NaBaZr2F11 (I41/a): calculated and measured properties

Volume
- expt.: 13.30 Å³/atom (293 K, diffraction)
- calculated, r2SCAN: 13.32 Å³/atom